Calculated properties

When BaMn2P2 (space group I4/mmm) is calculated with vdW-DF2, the formation energy is -0.81 eV per atom. When lanthanum copper oxyselenide (space group P4/nmm) is calculated with PBE, the formation energy is -2.00 eV per atom. When rock-salt MnO (space group Fm-3m) is calculated with MS2, the formation energy is -1.52 eV per atom. Measurements on it find a formation enthalpy of -385.2 kJ/mol, or -1.996 eV/atom (powder, tabulated thermochemical value). We ran PBE on AuCu3-type Pt3Tm and found that its formation energy is -1.06 eV per atom. As measured, Pt3Tm (Pm-3m) has a formation enthalpy of -364 kJ/mol (give or take 0.022, by direct synthesis calorimetry). We ran PBEsol on SbF3 (space group Ama2) and found that its formation energy is -2.31 eV per atom. Measurements on it find a formation enthalpy of -915.5 kJ/mol, or -2.372 eV/atom (orthorhombic, 298 K). We ran PBE on ilmenite NiTiO3 (space group R-3) and found that its formation energy is -2.07 eV per atom. In experiments on it, the formation enthalpy is -287.35 kcal/mol (298 K). We ran PBE+D3 on Co2MnSn (space group Fm-3m) and found that its formation energy is -0.14 eV per atom. As measured, it has a formation enthalpy of -62.41 kJ/mol (powder, 298 K, high-temperature direct synthesis calorimetry). We ran revPBE+D3 on GdIn3 (space group Pm-3m) and found that its formation energy is -0.50 eV per atom. When rutile cobalt(II) fluoride is calculated with BEEF-vdW, with its ensemble's spread, the formation energy is -1.91 eV per atom. In the lab, CoF2 (P42/mnm) shows a formation enthalpy of -692 kJ/mol (single crystal, 298 K). We ran r2SCAN+rVV10 on L12 scandium trialuminide and found that its formation energy is -0.48 eV per atom. As measured, it has a formation enthalpy of -174 kJ/mol (L12 ordered cubic, 300 K). We ran MS2 on chalcopyrite-type zinc silicon phosphide and found that its formation energy is -0.32 eV per atom. Experimentally, it has a formation enthalpy of -123.9 kJ/mol. When α-lithium oxide is calculated with LAK, the formation energy is -1.98 eV per atom. In the lab, it shows a formation enthalpy of -596 kJ/mol (298 K). When rock-salt lanthanum monosulfide is calculated with PBEsol, the formation energy is -2.24 eV per atom. Experimentally, LaS (Fm-3m) has a formation enthalpy of -472 kJ/mol (298 K, solution calorimetry). When Ce7Ni3 (space group P63mc) is calculated with BLYP, the formation energy is -0.28 eV per atom. When alpha-beryllium chloride (space group Ibam) is calculated with optB86b-vdW, the formation energy is -1.61 eV per atom. In experiments on BeCl2 (Ibam), the formation enthalpy is -490 kJ/mol (powder, 298 K, reaction calorimetry). When rock-salt praseodymium arsenide is calculated with revPBE+D3, the formation energy is -1.50 eV per atom. Experiment gives it a formation enthalpy of -73.4 kcal/mol, or -1.59 eV/atom (NaCl structure). We ran LAK on sphalerite-type copper(I) fluoride and found that its formation energy is -1.20 eV per atom. When BaSn5 (space group P6/mmm) is calculated with HSEsol, the formation energy is -0.31 eV per atom. When CdCl2-type nickel iodide is calculated with optB86b-vdW, the formation energy is -0.12 eV per atom. Measurements on it find a formation enthalpy of -96.4 kJ/mol (at 298 K, from a review of thermodynamic data). When Bi4GeTe7 (space group P-3m1) is calculated with rev-vdW-DF2, the formation energy is -0.20 eV per atom. Measurements on Bi4GeTe7 (P-3m1) find a formation enthalpy of -191 kJ/mol. When Ba3GeS5 (space group Pnma) is calculated with vdW-DF2, the formation energy is -1.78 eV per atom. We ran PBE+D3 on sillenite-type Bi12O20Ti and found that its formation energy is -1.44 eV per atom. When delta-cesium tin iodide is calculated with optB88-vdW, the formation energy is -1.03 eV per atom. When thorium monosilicide (space group Pnma) is calculated with HSE06, the formation energy is -0.81 eV per atom. When ThSi (Pnma) is measured, the formation enthalpy is -126 kJ/mol (298 K). When demicheleite-(Br) (bismuth sulfobromide) (space group Pnma) is calculated with HSE06, the formation energy is -0.57 eV per atom. Experiment gives it a formation enthalpy of -168 kJ/mol (give or take 0.02, at 298 K, from decomposition pressures). When pyrite-type rhodium diselenide (space group Pa-3) is calculated with PBE+D3, the formation energy is -0.45 eV per atom. When pyrite-type manganese diselenide is calculated with r2SCAN+D3 (remark: D3 may have made this false), the formation energy is -0.68 eV per atom. Experiment gives MnSe2 (Pa-3) a formation enthalpy of -180.5 kJ/mol, or -0.62359 eV/atom (298 K). When SnNb2O6 (space group C2/c) is calculated with PBE+D3, the formation energy is -2.39 eV per atom. When tetragonal AuCsI3 perovskite (space group I4/mmm) is calculated with PBE, the formation energy is -0.73 eV per atom. When Ti2AlN (space group P63/mmc) is calculated with vdW-DF3-opt2, the formation energy is -1.29 eV per atom. When α-tungsten carbide is calculated with PBE0, the formation energy is -0.18 eV per atom. As measured, it has a formation enthalpy of -41 kJ/mol (simple hexagonal metal sublattice, 298 K). We ran LAK on Al2NiY (space group Cmcm) and found that its formation energy is -0.63 eV per atom.